Simulation summary

When LuCu2ScS4 [Pm] is calculated with r²SCAN, the atomic volume is 18.7 Å^3/atom. We ran r²SCAN on BaMgF4 [P-62m] and found that its atomic volume is 14.7 Å^3/atom. Experimentally, BaMgF4 (Cmc21) has a volume of 14.53 Å³/atom (250 K, diffraction). When Cs2TlBiCl6 [Fm-3m] is calculated with r²SCAN, the atomic volume is 37.4 Å^3/atom. When Li2Ni2TeO6 [C2] is calculated with r2SCAN+U, the atomic volume is 10.3 Å^3/atom. We ran r2SCAN+rVV10 on AlF3·3H2O [Pc] and found that its atomic volume is 8.1 Å^3/atom. When ZrAl2Si [I4/mmm] is calculated with r²SCAN, the atomic volume is 16.7 Å^3/atom. When K2PdCl4 [I4/mmm] is calculated with r2SCAN+rVV10, the atomic volume is 28.1 Å^3/atom. In the lab, K2PdCl4 (P4/mmm) shows a volume of 28.77 Å³/atom (diffraction). When LiV3O6 [R3] is calculated with r²SCAN, the atomic volume is 9.5 Å^3/atom. We ran r2SCAN+rVV10 on Cs2GeTeO6 [P-31c] and found that its atomic volume is 19.1 Å^3/atom. When Ce3Co7P5 [I-4m2] is calculated with r²SCAN, the atomic volume is 14.3 Å^3/atom. We ran r²SCAN on MnNi2GaH [P4/mmm] and found that its atomic volume is 10.0 Å^3/atom. We ran r2SCAN+rVV10 on RbF·2H2O [Ama2] and found that its atomic volume is 10.9 Å^3/atom. When Na4NiOF4 [P4/nmm] is calculated with r2SCAN+U, the atomic volume is 11.2 Å^3/atom. When Rb2Ga4O7 [P-31m] is calculated with r²SCAN, the atomic volume is 12.4 Å^3/atom. We ran r2SCAN+rVV10 on RbCuO2 [Cmcm] and found that its atomic volume is 18.9 Å^3/atom. Measurements on RbCuO2 (Cmcm) find a volume of 19.50 Å³/atom (diffraction). We ran r²SCAN on Li3LaCrN3 [P-31m] and found that its atomic volume is 11.3 Å^3/atom. We ran r2SCAN+rVV10 on AgHg4O4Cl [C2/c] and found that its atomic volume is 17.3 Å^3/atom. We ran r²SCAN on CsOH·2H2O [I4mm] and found that its atomic volume is 11.1 Å^3/atom. In experiments on CsH5O3 (Pca21), the volume is 11.31 Å³/atom (diffraction). When La2YBC3 [P4/mmm] is calculated with r²SCAN, the atomic volume is 17.4 Å^3/atom. When CsBaZn2Sb4 [P4mm] is calculated with r2SCAN+rVV10, the atomic volume is 32.0 Å^3/atom. When RbMnF5 [P4/mmm] is calculated with r2SCAN+U, the atomic volume is 16.7 Å^3/atom. When YCo2C2 [P63/mmc] is calculated with r²SCAN, the atomic volume is 11.2 Å^3/atom. When GdCu2Si2 [I4/mmm] is calculated with r²SCAN, the atomic volume is 15.8 Å^3/atom. Experimentally, it has a volume of 15.37 Å³/atom (diffraction). When Fe6SiP [P4/mmm] is calculated with GGA-PBE, the atomic volume is 10.8 Å^3/atom. We ran r2SCAN+U+rVV10 on Fe2OCl4 [Cmc21] and found that its atomic volume is 21.0 Å^3/atom. We ran HSE on Na2LiAl3P4 [P-4m2] and found that its atomic volume is 19.3 Å^3/atom. When BaSrMn4N4 [P4/mmm] is calculated with r²SCAN, the atomic volume is 14.0 Å^3/atom. When GdRhPtSi [Cmcm] is calculated with r²SCAN, the atomic volume is 18.2 Å^3/atom. When defect chalcopyrite CdIn2Te4 [I-4] is calculated with r2SCAN+rVV10, the atomic volume is 35.3 Å^3/atom. In the lab, CdIn2Te4 (I-4) shows a volume of 34.10 Å³/atom (diffraction). We ran r2SCAN+U on Tl2Mn(H2P2O7)2·2H2O [P-1] and found that its atomic volume is 12.3 Å^3/atom. We ran r²SCAN on Sr2FeCrAsO3 [P4/nmm] and found that its atomic volume is 15.3 Å^3/atom. We ran HSEsol on CsRbGe2Br6 [Fm-3m] and found that its atomic volume is 32.6 Å^3/atom.